crystal	space group	case	method	remark	result	lab value
HfFe2CaO6	R32	-	DFT-PBEsol	-	V/N 10.2 Å³/atom	-
PtPdSe2S2	-	two-dimensional crystal, uniaxial Δa/a_0 = +1.5%, with a the shortest lattice vector	DFT-PBE	-	energy difference ΔE with respect to the unstrained lattice 1.669 meV per atom; σ_2D (uniaxial, tensile positive) 0.770 N/m	-
InScYN3	Imm2	(001) in-plane biaxial strain of -1.6%	PET-OMAD-S (machine-learned potential)	-	energy difference ΔE with respect to the unstrained lattice 7.471 meV per atom; half-trace of the in-plane stress tensor (compression negative) -5.977 GPa	-
NiFeZnO4	Imma	-	DFT (r2SCAN)	doubtful: it includes the strain energy of another functional's geometry	formation energy from the elements -1.41 eV/atom	-
zinc-blende CdTe	F-43m	at 1 GPa	DFT (LDA)	-	hole conductivity effective mass (directional harmonic mean) 0.142 mₑ	CdTe (zincblende, F-43m) at ambient pressure: hole mass = 0.63 m_e (300 K)
Hg2Cd2O3Se	P4/mmm	on the lattice of Hg2Cd2O3S	DFT-PBEsol	-	⟨d_NN⟩ 2.288 Å; average distance from the Se site to its 6 nearest neighbors 2.583 Å	-
HfGeO4	P-421m	+2.4% biaxial strain in the (001) plane	WC	-	calculated VBM–CBM gap 2.24 eV	-
NiPtGe2	Pmc21	(001) in-plane biaxial strain of +2.4%	DFT-PBEsol	-	calculated VBM–CBM gap 0.00 eV	-
Sn2Zr2SSe7	-	two-dimensional crystal, uniaxially strained in-plane by +2.4%, normal to a shortest lattice vector, remaining dimensions unchanged	WC	-	work function φ 5.93 eV	-
Tl2ClBr	P4/mmm	-	PET-MAD-S 1.6 (machine-learned potential)	-	bulk modulus 23 GPa	-
Mg2HgCdSe4	Pmm2	shear strain of +4.5% between the [010] and [100] directions	PET-OMAD-S (machine-learned potential)	-	minimum optical phonon frequency ω_min at the Γ point (imaginary modes negative) 24.47 cm^-1	-
CdPSe3	-	two-dimensional crystal, in-plane strain: +2%, biaxial	DFT-PBEsol	-	⟨d_NN⟩ 2.332 Å; vertical height h between the lowest and highest atoms 3.486 Å	-
InAlGa2Y2N6	P1	under uniaxial strain of -0.75% in the [001] direction	DFT (LDA)	-	hole conductivity effective mass (directional harmonic mean) 1.512 mₑ; energy difference ΔE with respect to the unstrained lattice 0.330 meV per atom; uniaxial stress (tension positive) -0.989 GPa	-
Zr2N2ClBr	-	two-dimensional crystal	RPBE	doubtful	VBM depth below vacuum 6.66 eV	-
AlGaInAs3	Imm2	-1.5% strain along the [010] axis, no transverse cell relaxation	PBE+D3(BJ)	-	calculated minimum vertical band gap 0.286 eV	-
InAl5As2Sb4	P3m1	-	DFT-PBEsol	-	formation energy from the elements -0.18 eV/atom	-
hexagonal GaN	-	-	DFT-PBEsol	-	low-frequency dielectric constant 10.4	static permittivity = 9 (300 K)
PtMn	P4/mmm	-	DFT-PBE	-	magnetic moment 0.00 Bohr magnetons per atom	-
InSc2YN4	I4/mmm	-	r2SCAN+D3(BJ)	-	minimum optical phonon frequency ω_min at the Γ point (imaginary modes negative) 137.8 cm^-1	-
Mo3W2NbC6	P3m1	-	DFT-PBEsol	-	formation energy from the elements -0.25 eV/atom	-
SnGeSe2	R-3m	-1% biaxial strain in the (0001) plane	PET-OMAD-S (machine-learned potential)	-	V/N 23.5 Å³/atom	-
wurtzite CdSe	-	(0001) in-plane biaxial strain of -0.75%	DFT-PBE	-	V/N 29.5 Å³/atom	unstrained CdSe (P63mc): volume = 28.05 Å³/atom (diffraction)
CuNaB2Te4	I422	-	PET-OMat-S (machine-learned potential)	-	formation energy from the elements 0.19 eV/atom	-
Zn2CdMg3Se6	P3m1	-	DFT (r2SCAN)	-	hole conductivity effective mass (directional harmonic mean) 0.508 mₑ	-
ordered PbS0.2Te0.8	I4/mmm	pressure: 1 GPa	SCAN	-	electron effective mass 0.20 mₑ	-
PdPt3GeSi3	Pm	(100) in-plane biaxial strain of -0.5%	DFT-PBEsol	-	V/N 15.1 Å³/atom	-
SiO2	P6222	-0.5% biaxial strain in the (0001) plane	DFT-PBEsol	-	cell length a 5.061 Å; cell length c 5.600 Å; density ρ 2.410 g/cc; ⟨d_NN⟩ 1.616 Å; d_min(O–first shell) 1.616 Å; maximum distance from O to its first-shell neighbors 1.616 Å	unstrained SiO2 (high quartz (hexagonal, called α in source), P6222): density = 2.533 g/cm³ (high-temperature form); unstrained SiO2 (β-quartz, P6222): a = 4.999, c = 5.459 Å
ordered InSe0.5S0.5	-	two-dimensional crystal	DFT (r2SCAN)	-	VBM depth below vacuum 6.39 eV	-
CuAg6Co5	P3m1	-	EAM (force field)	-	bulk modulus 138 GPa	-
K2TeI6	Fm-3m	-	DFT-PBEsol	-	electron effective mass 0.22 mₑ	-
Pb6OTe5	C2/m	-	SevenNet-0 (machine-learned potential)	without LO-TO splitting	maximum zone-center phonon frequency (no LO-TO splitting) 325 cm^-1	-
BiGaO3	P63/mmc	-	DFT-PBE	-	minimum optical phonon frequency ω_min at the Γ point (imaginary modes negative) 47.16 cm^-1; average high-frequency dielectric constant 5.962; zero-frequency electronic refractive index (directional average) 2.442	-